Calculated properties

HSE03 run on Pt1 S3 Se1 Sn1, two-dimensional structure finished: theoretical energy band gap = 1.91 eV
PBEsol run on cubic HfO2 finished: average volume per atom = 10.7 Å3/atom [experiment: volume 11.15 Å³/atom (diffraction)]
PBE+D3(BJ) run on 2H-WSe2, +1% equibiaxial strain in (0001), other strain components zero finished: wavenumber of the lowest-lying optical phonon at the Brillouin zone centre (negative if imaginary) = 24.65 cm^-1, mean high-frequency relative permittivity = 13.05, directionally averaged long-wavelength refractive index = 3.613 [experiment: unstrained WSe2 (P63/mmc): refractive index 4.5 (at 589 nm, only one index listed)]
PET-OMat-S (machine-learned potential) run on tetragonal SrZrO3 finished: average volume per atom = 14.2 Å3/atom [experiment: SrZrO3 (Pnma): volume 13.79 Å³/atom (diffraction)]
PBE run on rhombohedral Ge4 Ni1 Ru1 (R-3m, #166) finished: average volume per atom = 16.6 Å3/atom
PBE+U run on triclinic Co2 F12 Sr2 V1 (P-1, #2) finished: ΔEf = -3.19 eV/atom
PBEsol run on orthorhombic Pd3 Ti2 (Cmcm, #63), strained +3.6% in shear between [010] and [001] finished: electronic DOS in a window of about ±0.2 eV centered on the Fermi energy = 0.806 states/eV per atom, total energy per atom referenced to zero strain = 1.102 meV/atom, shear stress component = 0.654 GPa
BLYP run on corundum-type In2O3 finished: electron effective mass = 0.13 m_0 [experiment: In2O3 (cubic, Ia-3): electron mass 0.3 m_e]
PBEsol run on hexagonal As2 K2 Pb1 Zn1 (P-6m2, #187), in the unit cell of K2HgZnAs2 finished: theoretical energy band gap = 0.00 eV
MACE-MPA-0 (machine-learned potential) run on Eu3O2S (P-3m1) finished: ΔEf = -2.58 eV/atom
PBE run on B2 RhAl (Pm-3m, #221) finished: density = 7.978 g/cm3, average distance from each atom to its closest neighbor = 2.599 Å, lattice parameter a = 3.001 Å, mean distance d_avg of the 8 nearest atoms from the Al site = 2.599 Å [experiment: density 8.1 g/cm³ (X-ray), a = 2.981 Å (B2)]
PBE run on rhodochrosite (MnCO3) finished: theoretical energy band gap = 2.45 eV
PBE+U run on cubic Ca1 Gd2 O4 (Fd-3m, #227) finished: net spin moment = 2.00 μB per atom
r2SCAN run on orthorhombic ordered Ta0.5Nb0.5 (Cmmm, #65) finished: bulk modulus B0 = 189 GPa
PBE run on Pb2TiSnO6 (P4/mmm) (remark: without LO-TO splitting) finished: highest phonon wavenumber at q = 0 (without LO–TO splitting) = 702 cm^-1
r2SCAN run on cubic Ga3 Y1 (Pm-3m, #221), in the unit cell of YAl3 finished: bulk modulus B0 = 74 GPa